crystal & space group & case & method & remark & result & experiment \\
\hline
Al4As3Sb & R3m & - & B3LYP & - & theoretical minimum vertical band gap 1.933 eV & - \\
GeSe2 & Fdd2 & - & vdW-DF3-opt2 & - & theoretical minimum vertical band gap 1.543 eV & GeSe2 (P21/c): band gap 2.5 eV (crystalline) \\
Sc2AlN3 & No. 139 & - & optB88-vdW & - & theoretical minimum vertical band gap 0.427 eV & - \\
NaAg3HfSe4 & No. 215 & - & evGW0@r2SCAN & - & theoretical minimum vertical band gap 2.689 eV & - \\
MgCdZnS3 & P1 & on the lattice of MgCdZnSe3 & r2SCAN meta-GGA & - & theoretical minimum vertical band gap 2.103 eV & - \\
Bi4As2Se3 & No. 164 & -2% strain applied along the [1-100] axis & optB86b-vdW & - & theoretical minimum vertical band gap 0.436 eV & - \\
ordered Cd0.25Zn0.75O & No. 115 & -0.5% strain applied along the [001] axis & HSE06 hybrid DFT & - & theoretical minimum vertical band gap 1.832 eV; E(ε) − E(0) 0.056 meV per atom; axial stress under uniaxial loading (tensile positive) -0.270 GPa & Cd0.25Zn0.75O (alloy, P63mc): band gap 2.46 eV (film, near-band-edge luminescence) \\
MgZn2P2 & No. 164 & - & r2SCAN50 & - & theoretical minimum vertical band gap 4.403 eV & - \\
SrGaAlTeSe3 & No. 39 & same cell size and shape as SrInAlTeSe3 & HSE06 hybrid DFT & - & theoretical minimum vertical band gap 2.237 eV & - \\
ScGaCO & No. 186 & - & GGA-PBEsol & - & theoretical minimum vertical band gap 2.335 eV & - \\
CsYIn2Br6 & No. 146 & - & GW (G0W0@r2SCAN) & - & theoretical minimum vertical band gap 5.410 eV & - \\
ordered GaSb0.75P0.25 & No. 215 & uniaxially strained by -4.5% along [111], zero transverse strain & HISS & doubtful & theoretical minimum vertical band gap 1.036 eV & - \\
Ag2ScBO4 & No. 82 & under +1.2% shear between [100] and [001] & GGA-PBEsol & - & theoretical minimum vertical band gap 1.320 eV & - \\
antiferroelectric potassium cyanide & - & under +4.5% shear between [001] and [100] & SCAN0 & - & theoretical minimum vertical band gap 8.154 eV & - \\
AlB4P5 & No. 160 & - & HISS & doubtful & theoretical minimum vertical band gap 2.465 eV & - \\
InTe & P-3m1 & - & HSEsol & - & theoretical minimum vertical band gap 0.666 eV & InTe (tetragonal TlSe-type, I4/mcm): band gap 0.4 eV (77 K, scanning tunnelling spectroscopy) \\
CdBe4Te5 & No. 119 & - & HSE06 hybrid DFT & - & theoretical minimum vertical band gap 2.522 eV & - \\
ordered Mg0.2Cd0.8Se0.4Te0.6 & No. 119 & - & HISS & - & theoretical minimum vertical band gap 1.971 eV & - \\
MgCdZn4Se6 & No. 25 & - & AM05 & - & theoretical minimum vertical band gap 1.208 eV & - \\
Sn2Ge2SSe3 & Pm & +3% biaxial strain in the (001) plane, other dimensions held & MS1 & - & theoretical minimum vertical band gap 1.221 eV & - \\
Hg2Zn3S4Se & I-4m2 & - & PBE0+SOC & - & theoretical minimum vertical band gap 1.854 eV & - \\
Cs2SrPb2Se4 & C2/m & -1.5% biaxial strain in the (001) plane & DD-RSH-CAM & - & theoretical minimum vertical band gap 2.100 eV & - \\
KMg4As3 & No. 123 & - & DFT-LDA & - & theoretical minimum vertical band gap 1.044 eV & - \\
GaVO4 & F-43m & - & AM05 & - & theoretical minimum vertical band gap 3.846 eV & - \\